formula; space group; case; functional; remark; result; experiment
CrCo2; P63/mmc; -; r²SCAN; without LO-TO splitting; ω_max(Γ) 340 cm⁻¹; -
BaVPO6; P312; -; PBEsol+U; -; harmonic average of the effective mass of holes over crystal directions 1.363 m₀; -
Pd2Au2Al; I4/mmm; -; r²SCAN; -; volume 15.6 Å³ per atom; -
HfVCS; P-6m2; at the lattice parameters of HfNbCS; GGA-PBEsol; -; density of states within about 0.2 eV of the Fermi energy 0.524 states/eV per atom; -
Sc2MoB6; P6/mmm; -; PET-OMAD-S (machine-learned potential); -; "modulus of rigidity (Hill average) 201.1 GPa; Young's modulus E in the Hill approximation 458.2 GPa; second-order elastic constant C11 532.1 GPa; second-order elastic constant C12 26.76 GPa; second-order elastic constant C13 121.4 GPa; second-order elastic constant C33 320.2 GPa"; -
Li2Hg2TeSe; C2/m; -; PET-MAD-S 1.6 (machine-learned potential); without LO-TO splitting; ω_max(Γ) 386 cm⁻¹; -
InGa3As3Sb; Pm; -; HSE; -; volume 25.8 Å³ per atom; -
TaNb2HfC4; P3m1; -; HSE; -; volume 13.5 Å³ per atom; -
MgPb3S4; P3m1; -; vdW-DF-cx; without LO-TO splitting; ω_max(Γ) 320 cm⁻¹; -
CaBiBO4; C2/m; -; SevenNet-l3i5 (machine-learned potential); -; volume 13.9 Å³ per atom; -
magnesia; Fm-3m; uniaxial ε_[110] = +1.6%, ε⊥ = 0; PET-OMAD-S (machine-learned potential); -; "energy relative to the unstrained structure 2.524 meV atom⁻¹; uniaxial stress (tension positive) 5.273 GPa"; -
hexagonal lanthanum(III) oxide; P-3m1; uniaxial ε_[1-100] = +2%, ε⊥ = 0; vdW-DF-cx; -; computed band gap 3.75 eV; unstrained La2O3 (P-3m1): band gap = 5.5 eV (optical edge)
4H-Cu; P63/mmc; -; r²SCAN; -; frequency of the lowest Γ-point optical mode (negative values denote imaginary frequencies) 81.40 cm⁻¹; -
Cs2AgAs; Cmcm; (001) biaxial strain, ε = +4.5%; DFT-LDA; -; computed band gap 0.82 eV; -
Zr2NbN3; P-3m1; -; PET-OMat-S (machine-learned potential); -; formation enthalpy -1.53 eV/atom; -
HgF; I4/mmm; -; r²SCAN+rVV10; doubtful; "cell parameter along the c axis 11.02 angstrom; average nearest-neighbor distance ⟨dNN⟩ 2.156 angstrom"; a = 3.67, c = 10.9 Å (D3_1 type)